DFT results

According to GW (G0W0 from PBE), ZnHgSSe [Pmm2] (+3% biaxial strain in the (001) plane) has a computed smallest direct gap of 0.658 eV. At the HSE level, cubic C (carbon) [Fd-3m, no. 227] shows a computed smallest direct gap of 6.977 eV. When it is measured, the smallest direct gap is 7.3 eV (diamond). At the RPBE level, Hf2Ti3O10 [R-3m] (on the lattice of Hf2Zr3O10) shows a computed smallest direct gap of 1.411 eV. According to GW (G0W0 from PBE), β-potassium bismuth sulfide has a computed smallest direct gap of 2.475 eV. When KBiS2 (alloy, Fm-3m) is measured, the band gap is 1.23 eV (diffuse reflectance). According to GLLB-SC, rhombohedral LiNbS3 [R-3, no. 148] has a computed smallest direct gap of 1.926 eV. At the GW (G0W0 from PBEsol) level, rhombohedral Al2O3 (alumina) [R-3, no. 148] shows a computed smallest direct gap of 8.511 eV. In experiments on Al2O3 (α, R-3c), the band gap is 8.8 eV (direct). At the GW (G0W0 from PBEsol) level, trigonal AlInN2 [P3m1, no. 156] (ε_biax = -0.5% in the (0001) plane) shows a computed smallest direct gap of 1.916 eV. As measured, Al0.5In0.5N (alloy, wurtzite, P63mc) has an optical gap of 2.56 eV (film, sputtered on sapphire, degenerate n-type 10^20-10^21 cm-3, Burstein-Moss shifted). At the GFN1-xTB (tight binding) level, 3R-molybdenum diselenide (ε_biax = -1.5% in the (0001) plane) (remark: doubtful: it relaxed to a cell whose proportions differ from the given one's by over 8%) shows a computed smallest direct gap of 1.360 eV. In the lab, unstrained MoSe2 (P63/mmc) shows a smallest direct gap of 1.57 eV (300 K, A exciton transition energy, exciton binding not added).